formula, symmetry, case, theory, remark, maximum zone-center phonon frequency (no LO-TO splitting) [cm^-1], measured
AcAg2BS4, #23, uniaxial strain ε = -2.4% along [100], PBEsol, without LO-TO splitting, 645, -
Ag2Li2Se4Ti, #21, -, PBEsol, without LO-TO splitting, 331, -
AsCa2Rh3, #166, "biaxial ε_∥ = +0.5%, (0001) plane", HSE06, without LO-TO splitting, 264, -
zinc-blende CSi, -, "+2.25% shear, axes [110] and [001]", PBEsol, without LO-TO splitting, 799, "unstrained CSi (3C (zinc blende), F-43m): highest zone-centre phonon = 797.5 cm⁻¹ (292 K, FTIR reflectance)"
Ca4Co, #221, -, PBEsol, without LO-TO splitting, 203, -
PtS3SeTi, #156, "biaxial ε_∥ = -1.6%, (0001) plane", r2SCAN+D3(BJ), without LO-TO splitting, 378, -
AgAs2Ca2Cu, #187, -, PBEsol, without LO-TO splitting, 234, -
CO3Rb, #167, "biaxial ε_∥ = -1.2%, (11-20) plane", r2SCAN, doubtful: the result may have an error that comes from the set-up or the analysis; without LO-TO splitting, 1443, -
K2NaO9Ta3, #164, -, MACE-MPA-0 (machine-learned potential), without LO-TO splitting, 892, -
ordered Zr0.5Ti0.5GeO4, #71, -, PET-OMAD-S (machine-learned potential), without LO-TO splitting, 798, -
HfK2PbTe4, #10, -, SevenNet-0 (machine-learned potential), without LO-TO splitting, 118, -
Ag2MgSc3, #123, -, r2SCAN, without LO-TO splitting, 264, -
FOSb, #33, -, rVV10, without LO-TO splitting, 639, -
TiNiAgAl, F-43m, at 8 GPa, PBEsol, without LO-TO splitting, 302, -
PbS2Se2Ti, #156, same cell size and shape as SnTiS2Se2, rVV10, without LO-TO splitting, 296, -
Mo4V2C3, P31m, -, HSE06, without LO-TO splitting, 731, -
rock-salt CaO, Fm-3m, -, r2SCAN, without LO-TO splitting, 292, highest zone-centre phonon = 311 cm⁻¹
Co3PtN, Pm-3m, -1% biaxial strain in the (001) plane, HSE06, without LO-TO splitting, 700, -
CsGd3Na2S6, #12, -, SevenNet-0 (machine-learned potential), without LO-TO splitting, 263, -
Cl2F2La2Se, #166, uniaxial strain ε = +1.2% along [1-100], HSE06+D3(BJ), without LO-TO splitting, 329, -
Be2HgS2Se, #160, -, r2SCAN, without LO-TO splitting, 597, -
NiO4W, #13, "biaxial ε_∥ = +3%, (100) plane", r2SCAN, not the ground state; without LO-TO splitting, 863, "unstrained NiO4W (monoclinic wolframite, P2/c): highest zone-centre phonon = 892 cm⁻¹ (single crystal, 300 K, polarized Raman scattering)"
ordered ZnS0.25Se0.5Te0.25, #25, -, MACE-MPA-0+D3(BJ) (machine-learned potential), without LO-TO splitting, 288, -
GeMg2Se4, #227, 4.5 GPa, PET-MAD-S 1.6 (machine-learned potential), without LO-TO splitting, 351, -
KAgBiCl6, C2, -, PBEsol, without LO-TO splitting, 255, -
RbScC2O6, R-3, -, PBEsol, without LO-TO splitting, 1406, -
Cu2GeS2Te, Imm2, +2% uniaxial strain along [010], PBEsol+D3(BJ), without LO-TO splitting, 373, -
CuPd2Pt, #123, same cell size and shape as Pd2PtAu, r2SCAN, without LO-TO splitting, 168, -
InPd, P63/mmc, on the lattice of InCu, HSE06, without LO-TO splitting, 349, -
CdI6InRb, #149, -, r2SCAN+D3(BJ)-ATM, without LO-TO splitting, 148, -
SrIrO6I, P312, -, HSE06, without LO-TO splitting, 693, -
ordered Mg0.375Hg0.125Zn0.5Se, #156, -, r2SCAN, without LO-TO splitting, 330, -